crystal; symmetry; theory; V/N [Å^3/atom]; experiment
hexagonal ReB2; P63/mmc; r²SCAN+D3; 9.0; volume 9.08 Å³/atom (diffraction)
2-MnP4; P-1; PBE+D3; 14.1; volume 14.61 Å³/atom (diffraction)
ZrB12; Fm-3m; r²SCAN, at 300 K with vibrations; 7.9; volume 7.81 Å³/atom (140 K, diffraction)
monoclinic tricalcium tungstate; P21/c; DFT (r2SCAN); 12.8; volume 12.91 Å³/atom (diffraction)